Calculations on TiNbMoCo (No. 44) with DFT-PBEsol yield an average volume per atom of 14.7 Å³ per atom.
Calculations on Sc3AgZn2 (P-3m1) with DFT-PBEsol yield an average volume per atom of 18.5 Å³ per atom.
Calculations on V<sub>3</sub>NbNi<sub>2</sub> (No. 123) with SevenNet-l3i5 (machine-learned potential) yield an average volume per atom of 13.3 Å³ per atom.
Calculations on C14H10Br2 (P21/c) (at 0.5 GPa) with MACE-MPA-0+D3(BJ) (machine-learned potential) (remark: doubtful: it relaxed to a cell whose proportions differ from the given one's by over 8%) yield an average volume per atom of 11.3 Å³ per atom. Measurements on C14H10Br2 (P21/c) at ambient pressure find a volume of 11.83 Å³/atom (293 K, diffraction).
With DFT-HSE06, we obtain for CaSn2O5 (C2/c) an average volume per atom of 14.1 Å³ per atom.
Calculations on HfNiGa (No. 189) with optB88-vdW yield an average volume per atom of 15.4 Å³ per atom.
Calculations on Ba2LaCoO6 (Fm-3m) (+2% biaxial strain in the (001) plane) with GAM yield an average volume per atom of 15.8 Å³ per atom.
Calculations on CsIBr<sub>6</sub> (No. 148) with rSCAN yield an average volume per atom of 36.8 Å³ per atom.
With MACE-MPA-0 (machine-learned potential), we obtain for Sc<sub>3</sub>GaO (No. 15) an average volume per atom of 17.9 Å³ per atom.
With vdW-DF2, we obtain for Mn<sub>2</sub>Co<sub>5</sub>Pt (No. 99) an average volume per atom of 13.1 Å³ per atom.
Calculations on SrPbBi<sub>2</sub> (No. 123) with DFT-PBEsol yield an average volume per atom of 31.0 Å³ per atom.
Calculations on Cs5KP2 (P-6m2) with DFT-r2SCAN yield an average volume per atom of 44.3 Å³ per atom.
Calculations on ordered Rb<sub>0.5</sub>K<sub>0.5</sub>P<sub>3</sub> (No. 97) with DFT-PBEsol yield an average volume per atom of 30.5 Å³ per atom.
With DFT (LDA), we obtain for Nb<sub>2</sub>Co<sub>4</sub>Si<sub>3</sub> (No. 164) an average volume per atom of 12.3 Å³ per atom.
Calculations on C<sub>28</sub>H<sub>20</sub>N<sub>2</sub>O<sub>4</sub> (No. 15) (at p = 3 GPa) with PET-OMat-S+D3(BJ) (machine-learned potential) yield an average volume per atom of 8.3 Å³ per atom. When C28H20N2O4 (C2/c) at ambient pressure is measured, the volume is 9.51 Å³/atom (123 K, diffraction).
With optPBE-vdW, we obtain for WCrNi (Imma) (+2% biaxial strain in the (010) plane) an average volume per atom of 13.0 Å³ per atom.
With GFN1-xTB (tight binding), we obtain for WMo3S6Se2 (Imm2) (remark: doubtful: it relaxed to a cell whose proportions differ from the given one's by over 8%) an average volume per atom of 18.0 Å³ per atom.
With DFT-HSE06, we obtain for Cd2Nb2O7 (C2/m) an average volume per atom of 15.5 Å³ per atom. Experiment gives Cd2Nb2O7 (Fd-3m) a volume of 12.67 Å³/atom (diffraction).
Calculations on ScTa6Nb2 (P-3m1) (+2% uniaxial strain along [11-20]) with DFT-r2SCAN yield an average volume per atom of 18.7 Å³ per atom.
With DFT-PBEsol, we obtain for Ag<sub>5</sub>FCl<sub>4</sub> (No. 139) (under biaxial strain of -1.2% in the (001) plane) an average volume per atom of 20.1 Å³ per atom.
Calculations on Nb<sub>6</sub>MoRu (No. 139) with DFT-r2SCAN yield an average volume per atom of 17.0 Å³ per atom.
Calculations on CaMgCu2Sb2 (P-3m1) with MACE-MPA-0 (machine-learned potential) yield an average volume per atom of 21.6 Å³ per atom.
Calculations on WMoAs2Br2 (P3m1, #156) ((0001) in-plane biaxial strain of +2%) with DFT (LDA) yield an average volume per atom of 19.8 Å³ per atom.
With HSE06+D3, we obtain for C<sub>2</sub>H<sub>6</sub>IAs (No. 61) an average volume per atom of 14.7 Å³ per atom.